First-principles data

- LiCrB2O5(OH) (P-1): r²SCAN+U formation energy -2.20 eV/atom
- PtAu2O5 (Imma), no spin: DFT (r2SCAN) formation energy -0.22 eV/atom
- tetragonal N2 O7 Ti1 (#82): r²SCAN+rVV10 calculated band gap 3.27 eV
- Cu2S (P43212), no spin: r²SCAN+rVV10 formation energy -0.20 eV/atom [measured: Cu2S (α): formation enthalpy -79.5 kJ/mol (298.15 K)]
- Ca5CAs2 (Pbam): DFT (r2SCAN) density 3.13 g/cm³, energy above competing phases 87 meV/atom, cohesive energy 3.82 eV/atom
- tetragonal B2 O20 Os14 Ta4 Th11 (#123), temperature: 1200: PET-MAD, by classical dynamics mean linear thermal expansion from 300 K to 1200 K in dynamics under a universal potential 10.2 10⁻⁶/K
- monoclinic Ca4 Si2 Sr1 (#8): DFT (r2SCAN) calculated band gap 0.00 eV
- orthorhombic Cu4 Fe1 In8 Mn3 O20 (#25): r²SCAN+U density 6.25 g/cm³, energy above competing phases 19 meV/atom
- rhombohedral B1 O3 Y1 (#167): DFT (r2SCAN) volume 11.9 Å³/atom [measured: B1 O3 Y1 (Cmcm): volume 10.89 Å³/atom (diffraction)]
- monoclinic As1 Au1 Si1 (#9): r²SCAN+rVV10 density 8.21 g/cm³, cohesive energy 4.05 eV/atom
- monoclinic Ni3 O5 V1 (#8): r²SCAN+U density 5.67 g/cm³, energy above competing phases 61 meV/atom
- monoclinic Co1 Ga1 Sb2 (#14): r²SCAN+rVV10 density 7.87 g/cm³, energy above competing phases 115 meV/atom, cohesive energy 3.47 eV/atom, states at Fermi level 0.16 per eV per atom
- monoclinic N3 Ti2 Zr2 (#12): DFT (r2SCAN) shear modulus 128 GPa, Young's modulus 321 GPa
- LaFe4Sb12 (Im-3): DFT (r2SCAN) formation energy -0.14 eV/atom
- monoclinic Fe4 O7 (#15): r²SCAN+U calculated least direct gap 0.97 eV
- monoclinic Mn1 Sc2 Se4 (#12): r²SCAN+rVV10 largest atomic moment 4.35 μB, magnetisation 0.00 T, lead of parallel spins over the best other order -18.4 meV per magnetic atom [measured: Mn1 Sc2 Se4 (Fd-3m): ordered moment 3.57 μB (for Mn, 1.25 K, neutron powder diffraction), saturation moment per atom 0.6786 μB (single crystal, in a saturating field, 0.5 K, pulsed-field magnetization to 23 T)]
- hexagonal In1 Mn1 O3 (#185): r²SCAN+U (remark: the magnetic order is undecided) largest atomic moment 3.27 μB, magnetisation 0.27 T, lead of parallel spins over the best other order -39 meV per magnetic atom [measured: ordered moment 3.25 μB (for Mn, at 1.5 K, by neutron diffraction, on a powder)]
- Li2HgO2 (R-3m): DFT (r2SCAN) density 6.61 g/cm³, energy above competing phases 48 meV/atom, cohesive energy 3.29 eV/atom
- tetragonal Cr1 Cu1 Fe1 Pt1 W4 (#129): DFT (r2SCAN) formation energy 0.01 eV/atom
- orthorhombic Bi1 Cr1 Ge1 O5 (#55): r²SCAN+U volume 11.7 Å³/atom
- TlSe-type InTe, (110) surface plane: r²SCAN+rVV10 ionization potential 4.23 eV
- orthorhombic O3 Sc2 (#62), no spin: DFT (r2SCAN) formation energy -3.78 eV/atom [measured: O3 Sc2 (cubic, Ia-3): formation enthalpy -1909 kJ/mol]
- monoclinic Bi2 Fe1 Mo1 O7 (#9): r²SCAN+rVV10 volume 13.4 Å³/atom
- tetragonal Bi2 Ge1 Mg1 (#122), (105) surface plane: r²SCAN+rVV10 surface energy 0.56 J/m2